Within r2SCAN meta-GGA, Ba2CdAs2 in Cmc21 is found to have a density of 5.424 g/cm³, a mean distance to the nearest neighbour of 2.966 Å, a lattice constant a of 4.618 Å, a lattice constant b of 17.48 Å, a lattice constant c of 8.144 Å and a mean distance from As to its 2 nearest neighbours of 2.839 Å. When Ba2CdAs2 (Cmc21) is measured, a = 4.592, b = 17.405, c = 8.053 Å (single crystal, single-crystal X-ray diffraction, on the paper's own axes).
Y2CN2O2 in P63/mmc (+0.75% uniaxial strain along [0001]) was studied in r2SCAN meta-GGA, where its lowest optical phonon at the zone centre (negative if imaginary) equals 24.21 cm⁻¹, its mean electronic relative permittivity equals 3.795, its long-wavelength refractive index (mean over directions) equals 1.948 and its birefringence (extraordinary less ordinary index) equals 0.283.
CdZn3Se3Te in P3m1 (+1.5% uniaxial strain along [11-20]) was studied in SevenNet-0 (machine-learned potential) (remark: without LO-TO splitting), where its highest zone-center phonon equals 203 cm-1.
GeSiO4 in I41md (uniaxial [110] strain of -2%) was studied in rigid-ion Morse (force field), where its energy relative to the unstrained cell equals 3.942 meV/atom and its uniaxial stress, positive in tension equals -7.128 GPa.
Al2Ga2PAs3 in Pmm2 was studied in DFT-LDA, where its calculated band gap equals 1.15 eV.
Within MACE-MPA-0 (machine-learned potential), In5AlAs2Sb4 in P3m1 (ε_biax = +2% in the (0001) plane) is found to have an energy relative to the unstrained cell of 7.127 meV/atom and a mean in-plane stress, positive in tension of 1.703 GPa.
Within DFT (PBEsol), Rb2MgGeTe4 in I-42m (ε_biax = +1.6% in the (100) plane) (remark: without LO-TO splitting) is found to have a highest zone-center phonon of 254 cm-1.
Ca3Mg2Cu2As4 in P-3m1 was studied in PET-OMat-S+D3(BJ) (machine-learned potential) (remark: without LO-TO splitting), where its highest zone-center phonon equals 309 cm-1.